DFT results

Within GGA-PBE, ordered Ta0.5Nb0.5P (C2) is found to have a cell parameter a of 4.723 angstrom, a cell length b of 11.43 angstrom, a unit-cell edge length c of 7.465 angstrom, a density of 8.749 g/cm^3, an average nearest-neighbor distance of 2.538 angstrom and an angle between the a and c axes of the conventional cell of 108.4 deg.
Within PET-OMat-S (machine-learned potential), ZrO2 (P42/nmc) is found to have a K_0 of 169 GPa. Measurements on ZrO2 (ZrO2 type, 7-coordinated, P21/c) find a bulk modulus of 210 GPa.
the Y-Ni-Al compound YNi2Al3 (P6/mmm) ((11-20) plane strained biaxially by -4.5%) was studied in PET-OMat-S (machine-learned potential), where its volume equals 15.1 A^3/atom.
2H-GaS ((0001) plane strained biaxially by -2.25%) was studied in DFT-LDA, where its min. optical phonon freq. at Γ (imag. as negative) equals 15.29 1/cm.
WMoS2Se2 (P-6m2) (+1% uniaxial strain along [1-100], other dimensions held) was studied in PBE+D3(BJ), where its average nearest-neighbor distance equals 2.470 angstrom, its shortest bond length from Mo to its first coordination sphere equals 2.416 angstrom and its longest Mo–X distance (X = first-shell neighbor) equals 2.423 angstrom.
Within PBE+D3(BJ), MoW3Se6Te2 (Pmm2) (uniaxial [001] strain of +1%) (remark: doubtful: the k-points may have missed a band edge, or a crossing of bands) is found to have an electron band mass of 0.61 m₀.
Within GFN1-xTB (tight binding), GeSi6 (R3m) is found to have an electron band mass of 0.37 m₀.
Within vdW-DF-cx, B1 ScN is found to have a G_VRH of 165.4 GPa, a modulus of elasticity (Hill average) of 391.5 GPa, a c11 of 422.0 GPa, a c12 of 97.88 GPa, a c44 of 167.7 GPa and a Poisson's ratio ν_H in the Hill approximation of 0.183.
Within AM05, AuSbAsBr (R3m) is found to have a mean density of states in a window of roughly ±0.2 eV centred on E_F of 0.639 states/eV per atom and an avg. Fermi velocity v_F of 5.325 10⁵ m/s.
Fe3TeO6 (R3) (uniaxial [0001] strain of +1.5%) was studied in PBE+U, where its total magnetic moment per atom equals 0.40 μB/atom.
ZrMg4SiO8 (C2/m) was studied in GGA-PBE, where its volume equals 11.0 A^3/atom.
ordered Hf0.5Zr0.5Se2 (C2/m) (uniaxially strained by -3% along [100], zero transverse strain) was studied in PBE+D3(BJ), where its calculated E_gap equals 0.00 eV.
alpha′-InAg3 (Pm-3m) was studied in GGA-PBEsol, where its avg. Fermi velocity v_F equals 12.21 10⁵ m/s, its isotropically averaged Drude plasma energy equals 8.438 eV and its orientation-averaged ρλ product equals 9.072 10⁻¹⁶ Ω m².
WC-type WN (+3% biaxial (0001) strain at constant perpendicular cell length) was studied in r²SCAN, where its mean density of states in a window of roughly ±0.2 eV centred on E_F equals 0.543 states/eV per atom and its avg. Fermi velocity v_F equals 6.664 10⁵ m/s.
Within PET-MAD-S 1.6 (machine-learned potential), NbTiO4 (Pmn21) is found to have a min. optical phonon freq. at Γ (imag. as negative) of 104.4 1/cm.
Within GGA-PBE, NbTaLiNaS6 (R3) is found to have a density of 3.961 g/cm^3, an average nearest-neighbor distance of 2.387 angstrom, a cell parameter a of 6.520 angstrom, a unit-cell edge length c of 16.95 angstrom and a d_avg (S site to first-shell neighbours) of 2.568 angstrom.
Within GGA-PBEsol, GeSi2N4 (Imma) ((001) plane strained biaxially by +0.8%) is found to have a cell parameter a of 5.629 angstrom, a cell length b of 5.649 angstrom, a unit-cell edge length c of 7.868 angstrom, a density of 4.907 g/cm^3, an average nearest-neighbor distance of 1.832 angstrom and a shortest bond length from Ge to its first coordination sphere of 1.970 angstrom.
Within PBE0, rock-salt LaP (Fm-3m) (remark: doubtful: the step to a band edge, which was taken from another method's bands, may not hold here) is found to have a calculated direct band gap of 1.172 eV.
Within GGA-PBE, TiSiO4 (P-3m1) is found to have a calculated E_gap of 3.23 eV.
TiGeO4 (F-43m) (at 3 GPa) was studied in BLYP, where its min. optical phonon freq. at Γ (imag. as negative) equals -124.7 1/cm.
Within GGA-PBE, La2Y2N3F3 (Pm) (+1.6% uniaxial strain along [001]) is found to have a cell parameter a of 6.440 angstrom, a cell length b of 3.719 angstrom, a unit-cell edge length c of 7.259 angstrom, a density of 5.308 g/cm^3, an average nearest-neighbor distance of 2.336 angstrom and a shortest bond length from F to its first coordination sphere of 2.303 angstrom.
ScLuAl2O6 (scandium lutetium aluminum oxide) (I-42m) was studied in SevenNet-l3i5 (machine-learned potential) (remark: without LO-TO splitting), where its ω_max(Γ) equals 810 1/cm.
Within GGA-PBE, shandite-type Ni3Pb2Se2 (R-3m) (-0.75% biaxial strain in the (10-10) plane) is found to have a volume of 19.8 A^3/atom. Experiment gives unstrained Ni3Pb2Se2 (R-3m) a volume of 18.59 Å³/atom (diffraction).
In8P5As2Sb (R3m) was studied in PET-OMat-S (machine-learned potential), where its G_VRH equals 25.27 GPa, its modulus of elasticity (Hill average) equals 65.06 GPa, its c11 equals 89.86 GPa, its c12 equals 32.86 GPa, its c13 equals 28.60 GPa and its c33 equals 98.94 GPa.
ordered Hf0.75Ti0.25O2 (Cmmm) was studied in SCAN (remark: doubtful), where its directional harmonic mean hole mass ⟨1/m_h*⟩⁻¹ equals 0.691 m₀.
TaNbCN (R3m) (+2.25% shear strain between [1-100] and [0001]) was studied in GGA-PBE, where its average nearest-neighbor distance equals 2.183 angstrom, its shortest bond length from Nb to its first coordination sphere equals 2.179 angstrom and its longest Nb–X distance (X = first-shell neighbor) equals 2.351 angstrom.
Within PBE+D4, 3C-SiC (F-43m) (+3% biaxial strain in the (110) plane) is found to have a volume of 10.8 A^3/atom. Measurements on unstrained SiC (F-43m) find a volume of 10.35 Å³/atom (diffraction).
Within AM05, NiO (R-3m) is found to have a volume of 8.7 A^3/atom. When NiO (Fm-3m) is measured, the volume is 9.08 Å³/atom (diffraction).
the Cu-Al compound CuAl3 (I4/mmm) was studied in GGA-PBEsol, where its basal-plane resistivity scaling figure of merit (ρ_0λ) equals 5.955 10⁻¹⁶ Ω m² and its ρ_0λ along c equals 6.603 10⁻¹⁶ Ω m².
Within GGA-PBE, beta-V2Zn2O7 (C2/m) (at 3 gigapascals) is found to have a cell parameter a of 6.561 angstrom, a cell length b of 8.510 angstrom, a unit-cell edge length c of 5.007 angstrom, a density of 4.235 g/cm^3, an average nearest-neighbor distance of 1.774 angstrom and a shortest bond length from V to its first coordination sphere of 1.706 angstrom.
SiSn2GeO8 (Cmm2) was studied in LDA+U, where its electron band mass equals 0.22 m₀.
YAlN2 (yttrium aluminum nitride) (R-3m) was studied in GGA-PBE, where its directional harmonic mean hole mass ⟨1/m_h*⟩⁻¹ equals 0.444 m₀, its G_VRH equals 87.39 GPa, its modulus of elasticity (Hill average) equals 226.6 GPa, its c11 equals 328.2 GPa and its c12 equals 133.4 GPa.